tetragonal ScAl4N5 [I-4m2, #119] / r2SCAN / lattice constant a 3.154 Å / unit-cell parameter c 22.45 Å / ρ_calc 3.314 g/cm^3 / ⟨dNN⟩ 1.921 Å
rhombohedral KY2BiO6 [R3, #146], 8 GPa / r2SCAN / lattice constant a 5.763 Å / unit-cell parameter c 15.12 Å / ρ_calc 5.977 g/cm^3 / ⟨dNN⟩ 2.158 Å / mean Y-site bond distance (CN = 6) 2.255 Å
tetragonal CsRbK4Te2H2 [I4/mmm, #139], -4.5% uniaxial deformation along [110] / r2SCAN / lattice constant a 7.625 Å / unit-cell parameter c 11.25 Å / ρ_calc 3.214 g/cm^3 / ⟨dNN⟩ 2.926 Å / distance from tellurium to the closest atom in its first coordination shell 3.812 Å / first-shell Te bond distance (max.) 3.955 Å
trigonal Al3P2As [P3m1, #156], +0.75% (0001) biaxial strain / r2SCAN / lattice constant a 3.946 Å / unit-cell parameter c 9.561 Å / ρ_calc 2.805 g/cm^3 / ⟨dNN⟩ 2.386 Å / distance from aluminum to the closest atom in its first coordination shell 2.370 Å / first-shell Al bond distance (max.) 2.454 Å
rhombohedral PbSnS2 [R-3m, #166], +1.5% (0001) biaxial strain / r2SCAN / lattice constant a 4.232 Å / unit-cell parameter c 20.10 Å / ρ_calc 6.234 g/cm^3 / ⟨dNN⟩ 2.947 Å / distance from tin to the closest atom in its first coordination shell 2.931 Å / first-shell Sn bond distance (max.) 2.931 Å [observed: unstrained PbSnS2 (teallite, Pnma): density = 6.501 g/cm³]
delta′-NbN, -1.5% uniaxial deformation along [1-100] / r2SCAN / lattice constant a 2.940 Å / unit-cell parameter c 5.594 Å / ρ_calc 8.395 g/cm^3 / ⟨dNN⟩ 2.197 Å / distance from nitrogen to the closest atom in its first coordination shell 2.197 Å / first-shell N bond distance (max.) 2.211 Å [observed: unstrained NbN (B1 (NaCl), Fm-3m): density = 8.43 g/cm³; unstrained NbN (δ', anti-NiAs type, P63/mmc): a = 2.968, c = 5.549 Å (298 K)]
Cd2Zn3S3Te2 [R3m] / r2SCAN / lattice constant a 4.132 Å / unit-cell parameter c 51.40 Å / ρ_calc 5.061 g/cm^3 / ⟨dNN⟩ 2.451 Å
TiCrRu5Ir [Amm2], at 12 GPa / r2SCAN / lattice constant a 3.726 Å / unit cell dimension b 7.520 Å / unit-cell parameter c 7.500 Å / ρ_calc 12.60 g/cm^3 / ⟨dNN⟩ 2.577 Å / distance from chromium to the closest atom in its first coordination shell 2.546 Å
rhombohedral Cs3K2AgSb2 [R-3m, #166], -1.5% (0001) biaxial strain / HSE06 / lattice constant a 6.202 Å / unit-cell parameter c 29.85 Å / ρ_calc 4.149 g/cm^3 / ⟨dNN⟩ 3.344 Å / distance from potassium to the closest atom in its first coordination shell 3.671 Å / first-shell K bond distance (max.) 3.865 Å
tetragonal VRu2Zn [P4/mmm, #123], -1% uniaxial deformation along [110] / r2SCAN / lattice constant a 2.975 Å / unit-cell parameter c 5.992 Å / ρ_calc 9.974 g/cm^3 / ⟨dNN⟩ 2.558 Å / distance from zinc to the closest atom in its first coordination shell 2.603 Å / first-shell Zn bond distance (max.) 2.621 Å
HgI2-type ZnCl2 / r²SCAN+D3(BJ) / lattice constant a 3.667 Å / unit-cell parameter c 10.61 Å / ρ_calc 3.172 g/cm^3 / ⟨dNN⟩ 2.274 Å / average distance between Cl and its 2 nearest neighbours 2.274 Å [observed: a = 3.7, c = 10.67 Å (X-ray diffraction), density = 3.09 g/cm³ (β, calculated from lattice parameters)]
trigonal W3MoS5Se3 [P3m1, #156], +1.6% uniaxial deformation along [11-20] / r²SCAN+D3(BJ) / lattice constant a 3.220 Å / unit-cell parameter c 25.23 Å / ρ_calc 7.583 g/cm^3 / ⟨dNN⟩ 2.432 Å / distance from molybdenum to the closest atom in its first coordination shell 2.406 Å / first-shell Mo bond distance (max.) 2.422 Å